First-principles data

DFT-r2SCAN gives a (001) slab of YAs (yttrium monoarsenide) (about 12 Å thick, with La for the outermost Y) a computed band gap of 0.00 eV. WC predicts that the (110) surface of SrCu2Sb2 (space group P4/nmm) (4.5 Å film) has a computed band gap of 0.00 eV. As measured, bulk SrCu2Sb2 (P4/nmm) has a band gap of 0 eV (a metal, no gap). DFT-HSE06 predicts that tungsten molybdenum oxide (WMoO₆) (space group #38) has a computed band gap of 1.14 eV. r²SCAN+D3(BJ)-ATM gives bismuth selenide (Bi₂Se) (space group #164) a computed band gap of 0.00 eV. revPBE predicts that the (110) surface of NaCl-type calcium monotelluride (11.1 Å film) has a computed band gap of 1.34 eV. In the lab, bulk CaTe (Fm-3m) shows an optical gap of 4.1 eV. rSCAN gives an isolated sheet of Ge₄H a computed band gap of 0.65 eV. DFT-PBEsol predicts that the (001) surface of alpha-cristobalite germanium(IV) oxide (5.5 Å film) has a computed band gap of 2.13 eV. Experiment gives bulk GeO2 (rutile, P42/mnm) a band gap of 4.68 eV (10 K, optical absorption). DFT (LDA) predicts that an isolated sheet of TiSnSSe₃ (space group #6) (2 layers) has a computed band gap of 0.00 eV. GW (G0W0@PBE) predicts that BNbO₄ (space group #141) has a computed band gap of 3.95 eV. HSE06@PBE gives an isolated sheet of WSeTe (space group #186) (2 layers) a computed band gap of 1.11 eV. r²SCAN+D3(BJ) gives the (112̄0) surface of scandium gallium carbide (ScGa₃C₃) (space group #187) (8.6 Å film) a computed band gap of 0.55 eV. DFT-PBEsol predicts that MgH₂MoO₅ (space group #2) has a computed band gap of 3.92 eV. DFT-PBE predicts that Ga5P3As2 (space group Cm) has a computed band gap of 0.78 eV. Measurements on GaAs0.4P0.6 (alloy, F-43m) find a band gap of 2.1 eV (300 K). vdW-DF gives Cd2V2O7 (space group C2/m) a computed band gap of 2.47 eV. HSE06@PBE gives the (001) surface of NaReO4 (space group I41/a) (11.5 Å film) a computed band gap of 5.17 eV. HSE06@PBE predicts that the (001) surface of Li₄NH (lithium nitride hydride) (space group #88) (4.9 Å film) has a computed band gap of 2.04 eV.